DFT results

| compound | symmetry | system | functional | remark | valence band maximum below the vacuum level [eV] | expt. |
|---|---|---|---|---|---|---|
| KCl (muriate of potash) | - | (110) film, thickness: approx. 8 Å | GGA-PBE | - | 5.5 | - |
| γ-indium(II) selenide | - | sheet, 3L | HSE | - | 5.9 | - |
| Si2GeN4(010) | P21/m | 4.4 Å thin film | LDA | - | 6.1 | - |
| Li2O | Fm-3m | (111) surface, 16.0 Å film | HSE06@PBE | - | 5.2 | - |
| CuPt-ordered GaP0.5As0.5(11-20) | R3m | 7.8 Å thin film | revPBE | - | 5.1 | - |
| BN | P-6m2 | sheet, 2 layers | rev-vdW-DF2 | doubtful | 6.0 | - |
| scheelite-type NaO4I(001) | - | 14.7 Å thin film | GGA-PBE | - | 8.2 | - |
| chalcopyrite silver selenogallate(110) | I-42d | 8.6 Å thin film | PW91 | - | 5.7 | - |
| HfS3 (hafnium trisulphide) | P21/m | sheet, 2L | LAK | - | 6.4 | - |
| cubic zinc monosulfide(110) | - | 11.4 Å thin film | GGA-PBEsol | - | 6.0 | ionisation energy = 7.5 eV ((110) face, photoemission) |
| Sb2Te3 (diantimony tritelluride) | Pnma | sheet, 2L | optB86b-vdW | - | 4.8 | - |
| Pb4CdTe5 | I4/m | (110) surface, 14.2 Å film | HSE | - | 4.9 | - |